Crystal; Space group; Case; Functional; Remark; Result; observed
V3Cu11Sb2; P4mm, tetragonal; -; LDA; -; magnetic moment per atom 0.00 Bohr magnetons per atom; -
PrFeSi3 (101); I4mm, tetragonal; -; r2SCAN; -; surface energy γ 1.47 J/m2; -
CsInZr2O6 (010); C2/m, monoclinic; another cut; r2SCAN+rVV10; may be polar; surface energy γ 1.27 J/m2; -
Ba2Ce4Rh11; P-3m1, trigonal; -; PBE; -; computed band gap 0.00 eV; -
UMgAl3; Cmmm; -; r2SCAN; -; volume 20.2 Å^3/atom; -
WOSe2 (210); P4/mbm, tetragonal; -; r2SCAN+rVV10; -; surface energy γ 0.82 J/m2; -
YNb2N4; C2/m, monoclinic; -; r2SCAN; -; "mass density 5.90 g/cm3; energy relative to competing phases 18 meV atom⁻¹; cohesive energy (E_coh) 6.52 eV per atom; DOS(E_F) 0.27 per eV per atom"; -
LiCu; Pm-3m; -; r2SCAN+rVV10; -; volume 12.2 Å^3/atom; -
As2O5 (diarsenic pentoxide); P212121, orthorhombic; Ge dopant on an As site; r2SCAN, against HSE06's band edges; -; "E_A − E_V 1.54 eV; energy separation between the deepest defect level and the nearest band edge 1.54 eV; classical energy barrier to non-radiative capture at the defect 0.17 eV"; -
LaPt3; Pm-3m, cubic; -; PBE; -; volume 19.0 Å^3/atom; volume 16.91 Å³/atom (diffraction)
Lu2Y2ON3; P4/mmm; -; PBE; -; heat of formation -2.05 eV per atom; -
CaSc3CO3 (001); P4/mmm, tetragonal; -; r2SCAN; -; surface energy γ 0.67 J/m2; -
Ca2PdF6; Cmce; -; r2SCAN+rVV10; -; volume 13.3 Å^3/atom; -
CFI-type SiO2 at 250 K and 1 bar; -; -; PBE-D3(BJ); -; E_rel (referenced to the quartz form) 9.08 kJ/mol per T; -
aluminate sodalite Ca4Al6O12Te; -; -; r2SCAN; -; "mass density 2.77 g/cm3; energy relative to competing phases -5 meV atom⁻¹; cohesive energy (E_coh) 6.09 eV per atom"; -
defect chalcopyrite zinc aluminum selenide; -; -; DD-RSH-CAM with spin-orbit coupling; -; computed energy by which the lowest direct gap exceeds the band gap with the DD-RSH-CAM functional 0.00 eV; -